First-principles data

According to HSEsol, orthorhombic CaSr2Se3 (space group Cmcm, No. 63) (+3.38% shear, axes [001] and [010]) has a computed smallest valence-to-conduction band gap at the same k-point of 2.638 eV.
Measurements on unstrained CuSrSF (P4/nmm) find a band gap of 3.1 eV. At the PBEsol level, tetragonal CuSrSF (space group P4/nmm, No. 129) (-3.6% [001] uniaxial strain, lateral dimensions fixed) shows a computed VBM–CBM gap of 1.85 eV.
At the r2SCAN level, monoclinic CrMo5N6 (space group C2/m, No. 12) shows a Mo-site bond length averaged over the 6 nearest neighbours of 2.188 Å.
According to HSE06, AgAlSiTe2Se2 (space group P1) has a ρ of 4.786 g cm⁻³, a mean NN distance of 2.428 Å, a unit cell dimension a of 6.897 Å, a lattice parameter b of 6.895 Å and a c of 13.39 Å.
At the PBEsol level, tetragonal Li2Au (space group I4_1/amd, No. 141) shows a DOS within ~0.4 eV of EF of 0.320 states/eV per atom and a structural energy difference relative to the Immm form of 32.00 meV atom⁻¹.
According to PBEsol, tetragonal Pt4TaLa2Si3 (space group P-4m2, No. 115) has a compression modulus of 161 GPa.
According to rMS-RPBEl, orthorhombic Pd3Pt3Y2 (space group Pmmm, No. 47) ((001) plane strained biaxially by +2%) has a DOS within ~0.2 eV of EF of 0.759 states/eV per atom, a strain-induced change in total energy of 7.919 meV atom⁻¹ and an average in-plane normal stress (+ tensile, − compressive) of 3.445 GPa.
Measurements on CaSiO3 (Pm-3m) find a density of 4.25 g/cm³ (perovskite). At the HSE06 level, cubic CaSiO3 perovskite (space group Pm-3m, No. 221) shows a unit cell dimension a of 3.567 Å, a ρ of 4.249 g cm⁻³ and a mean NN distance of 1.931 Å.
According to rev-vdW-DF2, hexagonal Mo2WTaSe8 (space group P-6m2, No. 187) ((0001) plane strained biaxially by +3%) has a computed VBM–CBM gap of 0.00 eV.
According to optPBE-vdW, hexagonal Ni7Fe2 (space group P-62m, No. 189) has a magnetic moment of 1.04 μ_B/atom.
At the r2SCAN level, hexagonal TiHfAs (space group P-62m, No. 189) shows a DOS within ~0.2 eV of EF of 0.945 states/eV per atom.
According to PET-OMAD-S (machine-learned potential), tetragonal HgSr2Ge (space group P4/mmm, No. 123) (ordering with P4/mmm symmetry, 33% of pairs unlike) has a volume per atom of 28.6 Å³ per atom.
At the rev-vdW-DF2 level, orthorhombic VOBr2 (space group Immm, No. 71) (FM) shows a magnetic moment of 0.25 μ_B/atom.
According to PBEsol, ScCo2C (space group P6222) (at 7.5 GPa) has a volume per atom of 10.8 Å³ per atom.
At the r2SCAN+SOC level, BaAg2Ga3 (space group P6/mmm) shows an E_f of -0.28 eV atom⁻¹.
At the PBEsol level, rhombohedral LaBa2SbO6 (space group R-3, No. 148) ((0001) plane strained biaxially by -1%) (remark: without LO-TO splitting) shows a maximum zone-center phonon frequency (no LO-TO splitting) of 720 cm^-1.